Computed values

Calculations on Co₂PtNi₈ (space group No. 12) with BEEF-vdW yield a net magnetic moment of 0.8 μB/atom. With EAM (force field), we obtain for the (11-20) surface of CoPt3Cu3 (space group R3m) (4.0 Å film) a surface energy of 2.2 J/m2. Calculations on Lu substituting for Y in Y3Pt2Au3 (space group P31m) (1 in 9) with PBEsol+SOC yield a density of states within about 0.4 eV of the Fermi level of 0.557 states/eV per atom. Calculations on Ta₅VNi₂ (space group No. 115) with PET-OMat-S (machine-learned potential) yield a volume of 16 Å³/atom. With PET-OMAD-S (machine-learned potential), we obtain for the (111) RhIn₂ surface (space group No. 225) (14.5 Å film) a surface energy of 0.9 J/m2. Calculations on a neutral Se-on-Ni antisite in a sheet of NiSe₂ (36-atom cell, Se-rich) with r2SCAN meta-GGA yield a formation energy of 1.0 eV. With HSEsol, we obtain for the (111) surface of Cs2BiF6 (space group Fm-3m) (5.4 Å film) (remark: doubtful: the average over energy may be far from the value at the Fermi level itself, and can even change the other way) a density of states within about 0.2 eV of the Fermi level of 0.518 states/eV per atom. With r2SCAN meta-GGA, we obtain for Bi substituting for Hf (3-fold site) in Hf₈C₄N (space group No. 166) (1 in 16) a density of states within about 0.4 eV of the Fermi level of 0.390 states/eV per atom. With HSE06 hybrid DFT, we obtain for Pb substituting for Ta in MAX-phase Ta₂GaC (1 in 16) a substitution energy of 5.7 eV. With r2SCAN meta-GGA, we obtain for vanadium substituting for W in WCr (space group No. 221) (25% V) a lattice constant a of 2.987 Å, a mean distance from the doped site to its 8 nearest neighbours of 2.587 Å and a change in volume per atom of -2.345 %. Calculations on Mn₄CoCu₇Al₄ (space group No. 215) with DFT (PBEsol) yield a net magnetic moment of 0.9 μB/atom. With HSE06 hybrid DFT, we obtain for a neutral Ba-site vacancy (8-fold site) in Ba₃GaO₅ (space group No. 140) (36-atom cell) a density of states within about 0.4 eV of the Fermi level of 0.683 states/eV per atom. Calculations on the (100) Cr₃Al₄ surface (space group No. 139) (6.0 Å film) with r2SCAN meta-GGA (remark: doubtful: the cells may be in different spin or electronic states, so their differences needn't come from the stated change) yield a work function of 4.1 eV. Calculations on P substituting for Si (site 5 of 7) in Si₇C (space group No. 6) (1.79% P) with HISS (remark: doubtful: the cell isn't fully relaxed) yield a density of states within about 0.4 eV of the Fermi level of 0.086 states/eV per atom. With EAM (force field), we obtain for Co₂Pd₅AuNi₆ (space group No. 5) a bulk modulus of 156 GPa. Calculations on AgHgSCl (space group No. 51) with MS2 (remark: doubtful: it includes the strain energy of another functional's geometry) yield a formation energy of -0.3 eV/atom. With HSE06 hybrid DFT, we obtain for the (110) Y₂ScZn surface (space group No. 99) (9.7 Å film) a density of states within about 0.2 eV of the Fermi level of 0.973 states/eV per atom. Calculations on MgMnCr₄Se₈ (space group No. 119) with r2SCAN meta-GGA yield a lattice constant a of 7.558 Å and a lattice constant c of 10.69 Å. Calculations on Na substituting for Ca in Sr₂CaAu (space group No. 63) (1 in 6) with DFT (PBEsol) yield a substitution energy of 0.4 eV. With r2SCAN meta-GGA, we obtain for Al substituting for Cd (site 2 of 3) in Mg2Cd3ZnSe6 (space group Cm) (1 in 9) a lattice constant a of 15.60 Å, a lattice constant b of 4.256 Å, a lattice constant c of 10.07 Å, a mean distance from the doped site to its 4 nearest neighbours of 2.439 Å and a change in volume per atom of -0.231 %. With r2SCAN meta-GGA, we obtain for Be substituting for Cr in MoSi2-type Cr₂Al (1 in 18) a lattice constant a of 2.915 Å, a lattice constant c of 8.657 Å, a mean distance from the doped site to its 4 nearest neighbours of 2.437 Å and a change in volume per atom of -0.692 %. Calculations on Bi substituting for Si in Zn2SnSiN4 (space group Pmn21) (1 in 4) with MS-B86bl yield a net spin moment of the cell of 0.926 μB and a largest spin moment on one atom of 0.151 μB. With HISS, we obtain for Y₃TaPt₁₂ (space group No. 123) a density of states within about 0.4 eV of the Fermi level of 0.355 states/eV per atom. Calculations on CdSnAsSb (space group No. 24) with r2SCAN meta-GGA yield a formation energy of -0.1 eV/atom. With DFT-LDA, we obtain for a neutral S-site vacancy in a sheet of Hf₃S₂SeTe₃ (36-atom cell, from the pure elements) (remark: doubtful: it includes the strain energy of another functional's geometry) a formation energy of 3.8 eV. Calculations on Ba substituting for Ca (18-fold site) in Ca₃Mg₇In₄ (space group No. 2) (1 in 6) with r²SCAN+D3(BJ) yield a density of states within about 0.4 eV of the Fermi level of 0.449 states/eV per atom. Calculations on V₈Cr (space group No. 139) with DFT (PBEsol) yield a lowest optical phonon at the zone centre (negative if imaginary) of 161.0 cm⁻¹. Calculations on the (110) surface of TaAu2Cu (space group P4/mmm) (4.1 Å film) with EAM (force field) yield a surface energy of 1.2 J/m2. With HSE06 hybrid DFT, we obtain for Cl substituting for S in a sheet of TiS₂ (1 in 24) a work function of 5.4 eV. Calculations on the (110) MgAg₂Zn surface (space group No. 225) (6.8 Å film) with BLYP yield a work function of 3.9 eV. With HSEsol+SOC, we obtain for the (101) Ti₄IrRh surface (space group No. 123) (11.6 Å film) a calculated band gap of 0.0 eV. Calculations on wurtzite GaP (space group P63mc) with r2SCAN meta-GGA yield a volume of 20 Å³/atom. When GaP (F-43m) is measured, the volume is 20.24 Å³/atom (diffraction).